AuGa (P6₃/mmc)
functional: PBEsol
ab-plane ρ × λ: 9.175 10⁻¹⁶ Ω m²
product of resistivity and electron mean free path along the c direction: 10.21 10⁻¹⁶ Ω m²

SrTbZn2Ga2 (P-3m1)
functional: PBEsol
min. optical phonon freq. at Γ (imag. as negative): 79.13 cm^-1

Hf₂CuPd (Fm-3m)
functional: PET-OMat-S (machine-learned potential)
shear modulus (VRH average): 25.70 GPa
E_VRH: 72.51 GPa
elastic stiffness coefficient c11: 154.3 GPa
elastic stiffness coefficient c12: 125.8 GPa
elastic stiffness coefficient c44: 38.14 GPa
VRH Poisson's ratio: 0.411

SrAgP (P-6m2)
functional: PBEsol
heat of formation: -0.8 eV atom⁻¹

Sn3PbGe2Si2 (C2)
functional: vdW-DF-C09
remark: doubtful: it includes the strain energy of another functional's geometry
heat of formation: 0.2 eV atom⁻¹

HfCu₃S₄ (P-43m)
functional: r2SCAN
D_calc: 4.875 g/cm^3
mean nearest-neighbor separation: 2.381 Å
lattice constant a: 5.533 Å
⟨d_NN⟩ (Hf site, 4-fold coordination): 2.375 Å

Cu2NiPbO4 (P2/m), on the lattice of Cu2NiSnO4
functional: PBEsol
density of states within about 0.2 eV of the Fermi energy: 0.191 states/eV per atom
spin polarisation near the Fermi level: 70.92 %
largest local magnetic moment (spin contribution): 1.425 μ_B

TaIr₂Cu (I4/mmm), biaxially strained by -1.6% in the (001) plane
functional: r2SCAN
perpendicular strain ε_⊥ along the (001) normal: 2.239 %

CsRbLi₄F₆ (Cmmm)
functional: r2SCAN
mean atomic volume: 13 Å^3/atom

Ga2AlN3 (Imm2), +2% biaxial strain in the (001) plane
functional: r2SCAN
lattice constant a: 3.217 Å
cell length b: 9.652 Å
c-axis lattice parameter: 4.357 Å
D_calc: 5.118 g/cm^3
mean nearest-neighbor separation: 1.919 Å
shortest Al–neighbor distance in the first coordination shell: 1.895 Å

La4Ga2O (I4/mmm)
functional: PBEsol
compression modulus: 61 GPa

GaB₄As₃PSb (P1)
functional: r2SCAN
ε(0): 11

YZrIr₂Al (I-4m2), -1.2% strain applied along the [001] axis
functional: r2SCAN
mean atomic volume: 20 Å^3/atom

ordered Hf₀.₅Ti₀.₅Ge (P2/m)
functional: HSE06
computed band gap: 0.0 eV

AcHgO₆I (P312)
functional: PBEsol
remark: without LO-TO splitting
ω_max(Γ): 685 cm^-1

NbCrCo (Imma)
functional: HSE06
computed band gap: 0.0 eV

ScSnTe₃ (P-31m)
functional: HSE06+D3(BJ)
remark: without LO-TO splitting
ω_max(Γ): 256 cm^-1

V₂Al₃ (C2/m), -1% strain applied along the [001] axis
functional: HSE06
computed band gap: 0.0 eV

BaSrCa₂N₈ (P2)
functional: TASK
density of states within about 0.4 eV of the Fermi energy: 0.462 states/eV per atom

AgBSe₂ (Cc)
functional: r2SCAN
computed direct gap E_g,dir: 1.857 eV

CaInCl₃ (Cmcm)
functional: HSE06
computed band gap: 4.2 eV

Ga₃Al₂As₄Sb (Cm)
functional: PET-MAD-S 1.6 (machine-learned potential)
compression modulus: 62 GPa

Al₂Cu (C2/c)
functional: PBEsol
mean atomic volume: 14 Å^3/atom
lab value: Al2Cu (I4/mcm): volume 14.96 Å³/atom (diffraction)

ScSbFe₂O₆ (R3), keeping the ScSbNi₂O₆ lattice
functional: r2SCAN
net magnetization: 0.8 μB per atom

ordered Ga₀.₂₅Al₀.₇₅As (Cm)
functional: r2SCAN
D_calc: 4.089 g/cm^3
mean nearest-neighbor separation: 2.454 Å
lattice constant a: 14.89 Å
cell length b: 4.006 Å
c-axis lattice parameter: 6.929 Å
interaxial angle β in the conventional cell: 117.7 °

NbIrTiAl (F-43m), on the lattice of NbIrCuAl
functional: r2SCAN
min. optical phonon freq. at Γ (imag. as negative): 197.9 cm^-1

Ca₂LuWO₆ (C2/m)
functional: HSE06
remark: doubtful: the cells may be in different spin or electronic states, so their differences needn't come from the stated change; without LO-TO splitting
ω_max(Γ): 809 cm^-1

B19 TiAu martensite
functional: r2SCAN+SOC
remark: doubtful: the average over energy may be far from the value at the Fermi level itself, and can even change the other way
density of states within about 0.2 eV of the Fermi energy: 0.733 states/eV per atom

RbSc₂Cl₇ (Cmmm), biaxially strained by +1.5% in the (001) plane
functional: HSE06
computed direct gap E_g,dir: 3.878 eV

ordered Mg₀.₅Cd₀.₅Se (P-4m2)
functional: HSE06
mean atomic volume: 28 Å^3/atom

MnNiCu₂ (I4/mmm)
functional: PBEsol
polycrystalline longitudinal sound velocity: 5.478 km s⁻¹
transverse acoustic velocity v_T in polycrystalline form: 2.796 km s⁻¹
Debye temperature from elastic constants: 414.0 K

HfZr₂Rh₆Ga₃ (Immm)
functional: r2SCAN
maximum distance from Ga to its first-shell neighbors: 2.986 Å